Q: What does r2SCAN give for AuGeSn₂Sr in I4mm?
A: The calculated density is 7.755 g/cm³, the avg. NN distance rNN is 2.845 angstrom, the a-axis length is 4.835 angstrom, the unit-cell edge length c is 10.89 angstrom and the mean distance between the tin site and the 8 closest atoms is 3.123 angstrom.

Task: estimate the r2SCAN result for MgPt₄Sc₅ in P4/mmm (with the lattice vectors of Sc₅Pt₄Zn).
Answer: avg. NN distance rNN 2.831 angstrom and mean distance between the magnesium site and the 14 closest atoms 3.138 angstrom

Task: estimate the HSEsol result for Zn2Sc3AlO8 in R-3m.
Answer: calculated minimum direct band gap 4.931 eV

Task: estimate the r²SCAN+D3(BJ) result for BGaN₂ in P6̄m2 (at a pressure of 2 GPa).
Answer: cell volume per atom 11.9 A^3/atom

Task: estimate the HSE06 result for B₄FeNi₇ in Cmm2 (remark: doubtful).
Answer: ΔHf -0.21 eV per atom

Task: estimate the PET-OMat-S (machine-learned potential) result for Ta7In in Cmmm.
Answer: ΔHf 0.02 eV per atom

Task: estimate the HSE06 result for Li₂MgSe₄Sn in I4̄.
Answer: ΔHf -1.08 eV per atom

Task: estimate the PET-MAD-S 1.6 (machine-learned potential) result for cubic O₃Re.
Answer: K0 255 GPa
As measured, O3Re (Pm-3m) has a bulk modulus of 200 GPa (isothermal, linear PV fit).

Q: What does PET-MAD-S 1.6 (machine-learned potential) give for F₆SnSr in R3̄ (remark: doubtful: it relaxed to a cell whose proportions differ from the given one's by over 8%)?
A: The cell volume per atom is 18.2 A^3/atom.

Task: estimate the PET-MAD-S 1.6 (machine-learned potential) result for δ-NNb (at a pressure of 1.5 GPa).
Answer: cell volume per atom 10.7 A^3/atom
In the lab, NNb (Fm-3m) at ambient pressure shows a volume of 10.47 Å³/atom (diffraction).

Q: What does EAM (force field) give for Co₂Fe₉Ni in P4/mmm?
A: The single-crystal elastic constant C44 is 118.6 GPa, the νH is 0.319, the speed of sound (longitudinal, polycrystalline) is 5.749 km s⁻¹, the vt (polycrystal) is 2.963 km s⁻¹ and the Debye temperature (elastic) is 436.7 K.

Q: What does r2SCAN give for chalcopyrite AgInTe₂ (under biaxial strain of +1% in the (100) plane, other dimensions fixed)?
A: The calculated minimum direct band gap is 0.490 eV.
Measurements on unstrained AgInTe2 (I-42d) find a smallest direct gap of 1.12 eV (300 K, absorption).

Task: estimate the PET-OMat-S (machine-learned potential) result for Al₅Re₂TaTi in Cm (remark: without LO-TO splitting).
Answer: ω_max(Γ) 357 cm-1

Task: estimate the r²SCAN+SOC result for Ti2Cu2WRu3 in P4mm (on the lattice of Ta2Ti2WRu3).
Answer: calculated bandgap 0.00 eV

Q: What does BEEF-vdW give for AuGaSeTe in P6̄m2?
A: The DOS within ~0.2 eV of EF is 0.395 states/eV per atom.

Q: What does r²SCAN+rVV10 give for Se₂Te in C2?
A: The cell volume per atom is 28.8 A^3/atom.